Computed values

With LDA, we obtain for neutral Ta_Nb in NbTaVC3 [P3m1, no. 156] (relative to the pure elements, supercell of 24 atoms) (remark: doubtful: it includes the strain energy of another functional's geometry) a ΔEf of -0.31 eV.
With rev-vdW-DF2, we obtain for neutral Va_Te in WTaS3Te [P3m1, no. 156] (24-atom simulation cell) (remark: doubtful: the cell isn't fully relaxed) a density of states within about 0.4 eV of the Fermi energy of 0.471 states/eV per atom.
With r2SCAN, we obtain for the (001) surface of rutile TiO2 [P42/mnm] (7.4 Å film) a theoretical VBM–CBM gap of 1.93 eV. In experiments on bulk TiO2 (rutile, P42/mnm), the band gap is 3.0 eV (bulk).
With PBE, we obtain for a (0001)-cut slab of Ti (around 9 angstroms thick, outermost titanium swapped out for niobium) a nearest-neighbor distance averaged over all atoms of 2.909 angstrom, an out-of-plane distance between the outermost atoms of 7.117 angstrom and a distance from a substituted site to the nearest host atom in the film of 2.927 angstrom.
Calculations on AlGa2PAs2 [P3m1, no. 156] with PBEsol yield an average electron effective mass of 0.09 m0.
With HSE06@PBE, we obtain for a (111)-cut slab of Na2S (≈11-Å-thick layer) a conduction band minimum below the vacuum level of 1.42 eV.
With r2SCAN, we obtain for W3MoTe8 [Pm] a density of states within about 0.4 eV of the Fermi energy of 0.265 states/eV per atom.
Calculations on GaAl5N6 [P31m, no. 157] with HSE06 yield a theoretical largest energy gap near the Fermi level of 5.137 eV and a theoretical E_gap (HOMO-LUMO) of 5.137 eV.
Calculations on Rh_Ni in Al4NiPt2Co [Amm2, no. 38] (at a (001) biaxial strain of +1.5% (ordered structure's axes), site fraction 1/4) with PBEsol yield a density of states within about 0.4 eV of the Fermi energy of 0.477 states/eV per atom.
Calculations on the (100) surface of TaSiAs [P4/nmm] (8.7 Å film) with PBEsol yield a density of states within about 0.2 eV of the Fermi energy of 0.491 states/eV per atom.
Calculations on δ-SnAu with PW91 yield a density of states within about 0.4 eV of the Fermi energy of 0.355 states/eV per atom.
Calculations on a neutral Si vacancy (site 6 of 14) in SnSi7 [Pm] (32-atom cell) with revPBE yield a theoretical E_gap (HOMO-LUMO) of 0.000 eV.
With PET-OMAD-S (machine-learned potential), we obtain for PdPtGe2 [Pmc21, no. 26] a lowest Γ-point phonon frequency excluding acoustic modes (imaginary reported as negative) of 62.87 1/cm.
With PBEsol, we obtain for Nb8As5P2Se [P1, no. 1] (distant dopant pair) (remark: doubtful: it includes the strain energy of another functional's geometry) a pair binding energy (negative = bound) of 0.052 eV.
Calculations on V2InYO8 [I-4, no. 82] with r2SCAN+rVV10 (remark: doubtful) yield an average electron effective mass of 2.27 m0.
Calculations on MoWC [P21/c, no. 14] with PET-MAD-S 1.6 (machine-learned potential) yield a bulk modulus of 296 GPa.
With PBE, we obtain for the (100) surface plane of FePd3 [Pmmn, no. 59] (4.4 Å thin film) a magnetization M of 1.07 μB per atom.
Calculations on a sheet of BiSbTe3 [R3m] (3 layers) with PET-OMAD-S+D3(BJ) (machine-learned potential) yield a cleavage energy of 0.76 J m-2.
With PBE, we obtain for MnFe2Ni2 [I4mm] a density of states within about 0.4 eV of the Fermi energy of 1.380 states/eV per atom, a spin polarization near EF of 0.73 % and a largest single-site spin moment (m_max) of 2.330 μ_B.
With PET-MAD-S 1.6 (machine-learned potential), we obtain for B2NP [R3m, no. 160] a cell volume per atom of 8.8 Å³ per atom.
Calculations on the (100) surface plane of AlIn2Sb3 [I-4m2, no. 119] (4.6 Å thin film) with PBE yield a conduction band minimum below the vacuum level of 3.81 eV.
With PBEsol, we obtain for a (010) film of KO3Cl (about 8 Å thick, with Se for the outermost O) a valence band maximum below the vacuum level of 5.79 eV.
With HSE06@PBE, we obtain for the (11-20) surface plane of ordered Ga0.5Al0.5N [P3m1, no. 156] (4.8 Å thin film) a conduction band minimum below the vacuum level of 3.59 eV.
Calculations on neutral Va_Ge in chalcopyrite-type ZnGeP2 (32-atom simulation cell) with BLYP+U yield a theoretical largest energy gap near the Fermi level of 0.930 eV and a theoretical E_gap (HOMO-LUMO) of 0.000 eV. Experiment gives undoped ZnGeP2 (I-42d) a band gap of 2.0 eV (single crystal, absorption edge and electroreflectance).